First-principles data

Calculations on Cr$_2$SiO$_4$ (chromium(II) orthosilicate) (space group Fddd, No. 70) with LAK (remark: in its own antiferromagnetic order) yield a total magnetic moment per atom of 0.0 μ_B/atom.
With MS2, we obtain for CsCl-type HfRu a total magnetic moment per atom of 0.0 μ_B/atom.
Calculations on tetragonal bismuth oxide bromide (space group P4/nmm, No. 129) with DFT (PBE) (remark: it relaxed far from the starting structure; without LO-TO splitting) yield a highest optical phonon frequency at Γ of 464 1/cm.
With DFT (LDA), we obtain for InSb2S4Cl (space group C2/m) a calculated E$_{gap}$ of 1.3 eV. In experiments on it, the band gap is 1.8 eV (UV-vis diffuse reflectance).
Calculations on orthorhombic caesium sulfate with PET-MAD (a learned potential that was trained on r2SCAN), at its own relaxed structure and not DFT's yield a mean atomic volume of 20 Å3/atom. Measurements on it find a volume of 20.00 Å³/atom (diffraction).
With hybrid DFT (HSE06), we obtain for rock-salt strontium sulphide a mean atomic volume of 27 Å3/atom. When it is measured, the volume is 27.27 Å³/atom (diffraction).
With r2SCAN0, we obtain for ZrSe$_3$ (zirconium triselenide) (space group P2$_1$/m, No. 11) a mean atomic volume of 25 Å3/atom. In the lab, ZrSe3 (P21/m) shows a volume of 23.74 Å³/atom (diffraction).
With G0W0 from r2SCAN, we obtain for Bi$_3$CsSe$_5$ (space group Pnma, No. 62) (structure from r2SCAN with the rVV10 vdW correction) a calculated E$_{gap}$ of 1.6 eV.